Calculated properties

Task: estimate the r²SCAN result for Ga3Al2BAsSb5 [Cm] (remark: doubtful: it includes the strain energy of another functional's geometry).
Answer: formation enthalpy -0.10 eV atom⁻¹

Task: estimate the GGA-PBEsol result for an arsenic dopant on a germanium site (site 2 of 2) in Si4CGe3 [Amm2] (on 1 of 12 sublattice sites).
Answer: substitution energy E_sub -0.29 eV

Q: What does GGA-PBE give for Mg2Zn3O5 [Imm2]?
A: The bulk modulus K is 123 GPa.

Q: What does GFN1-xTB (tight binding) give for HfTi4VN6 [P3m1]?
A: The elastic constant C44 is 104.7 GPa and the Poisson's ratio (Voigt–Reuss–Hill average) is 0.294.

Task: estimate the revPBE result for hexagonal YPdAl (remark: doubtful: it includes the strain energy of another functional's geometry).
Answer: formation enthalpy -0.86 eV atom⁻¹

Q: What does GGA-PBE give for manganese telluride [P6_3/mmc] (remark: not the ground state)?
A: The calculated band-gap energy is 0.00 eV.
Measurements on it find a band gap of 1.27 eV.

Q: What does r²SCAN give for zinc-blende Si0.5Ge0.5?
A: The θD from the mean sound velocity is 478.1 K.

Q: What does GGA-PBE give for Na4SiGeS5O [Cm]?
A: The formation enthalpy is -1.12 eV atom⁻¹.

Q: What does MACE-MPA-0+D3(BJ) (machine-learned potential) give for HfPt2Se6 [C2/m]?
A: The formation enthalpy is -0.67 eV atom⁻¹.

Q: What does HSE give for the (110) facet of ytterbium dihydride [Pnma] (thickness t = 4.4 Å) (remark: 4f levels left out)?
A: The calculated minimum direct band gap is 3.830 eV.

Task: estimate the r2SCAN+rVV10 result for the (100) surface of IrO2 [P42/mnm] (11.3 Å film).
Answer: E_surf 2.70 J/m²

Q: What does PBE+D3(BJ) give for the (11-20) facet of RbLuSe2 [R-3m] (thickness t = 8.3 Å) (remark: doubtful: the cell isn't fully relaxed)?
A: The conduction band minimum below the vacuum level is 2.21 eV.

Q: What does SevenNet-0+D3(BJ) (machine-learned potential) give for scandium zirconate [R-3]?
A: The bulk modulus K is 171 GPa.

Task: estimate the GGA-PBE result for the (110) facet of zinc-blende ZnS [F-43m] (thickness t = 11.6 Å).
Answer: conduction band minimum below the vacuum level 3.79 eV
Experimentally, the (110) surface of ZnS (F-43m) has an electron affinity of 3.8 eV ((110) face, photoemission ionisation energy minus band gap).

Task: estimate the SevenNet-0 (machine-learned potential) result for the (11-20) facet of ordered Si0.5Sn0.5 [P3m1] (H-passivated thin film, t = 6.4 Å).
Answer: excess energy per unit surface area vs. the bulk and free H2 molecules 0.092 J/m²

Q: What does r²SCAN give for Cd3Se2Te [P3m1]?
A: The cell length a is 4.438 angstrom and the unit-cell parameter c is 10.87 angstrom.

Task: estimate the HSE06@PBE result for α-quartz silica.
Answer: calculated band-gap energy 7.44 eV
In the lab, it shows a band gap of 9.0 eV (quartz, approximate).

Q: What does LDA give for the (010) facet of lanthanum yttrium oxide [P2_1/m] (thickness t = 7.5 Å)?
A: The E_surf is 1.36 J/m².

Task: estimate the r2SCAN+D3(BJ)-ATM+SOC result for a lanthanum dopant on a potassium site (19-fold site) in ordered KAg4Te1.5Se1.5 [Pmm2] (on 1 of 4 sublattice sites).
Answer: N(E) within ~0.4 eV of EF 0.214 states/eV per atom

Q: What does GGA-PBEsol give for Ga5AlN6 [Cm]?
A: The cell length a is 11.68 angstrom, the length of lattice vector b is 3.170 angstrom and the unit-cell parameter c is 7.529 angstrom.

Q: What does WC give for Bi substituting for Ni in Ni2SiO4 [Fd-3m] (1 in 8) (remark: doubtful: it includes the strain energy of another functional's geometry)?
A: The substitution energy E_sub is 1.38 eV.

Q: What does GGA-PBE give for Cu substituting for Zn (site 2 of 3) in CdZn3O4 [P3m1] (1 in 12)?
A: The substitution energy E_sub is 2.50 eV.

Q: What does GGA-PBEsol give for the (100) facet of ZrNiGe2 [Pmn2_1] (thickness t = 5.9 Å)?
A: The avg. NN distance rNN is 2.500 angstrom, the slab thickness between the outermost nuclei is 4.319 angstrom and the min. internuclear distance is 2.321 angstrom.

Task: estimate the GGA-PBE result for the (11-20) facet of YZnPO [R-3m] (thickness t = 9.6 Å) (remark: doubtful: it includes the strain energy of another functional's geometry).
Answer: E_surf 1.02 J/m²

Q: What does HSE06@PBE give for the (110) facet of zinc-blende indium phosphide [F-43m] (thickness t = 4.2 Å)?
A: The calculated minimum direct band gap is 2.565 eV.
When bulk InP (F-43m) is measured, the band gap is 1.35 eV (300 K).

Task: estimate the GGA-PBE result for a neutral S vacancy (site 2 of 3) in Mo2S3Se [P3m1] (24-atom cell, from the pure elements) (remark: doubtful: it includes the strain energy of another functional's geometry).
Answer: formation energy 2.74 eV

Task: estimate the PBE+D3(BJ) result for ZrSnS2Se2 [Pm].
Answer: mean spacing of neighbouring layers 5.884 angstrom

Q: What does HSEsol give for the (11-20) facet of w-indium nitride (thickness t = 7.1 Å)?
A: The E_vac − E_VBM is 5.96 eV.

Task: estimate the PW91 result for tetragonal silver indium selenide.
Answer: atomic volume 28.9 Å3/atom
As measured, it has a volume of 27.00 Å³/atom (diffraction).

Task: estimate the r2SCAN+rVV10 result for a sheet of BN [Fmm2] (4 layers).
Answer: E_vac − E_VBM 5.92 eV

Task: estimate the GGA-PBE result for the (100) facet of TaVO5 [Pmn2_1] (thickness t = 9.4 Å).
Answer: conduction band minimum below the vacuum level 4.93 eV

Task: estimate the GGA-PBEsol result for cubic LAO [Pm-3m].
Answer: atomic volume 10.7 Å3/atom
Measurements on it find a volume of 11.11 Å³/atom (diffraction).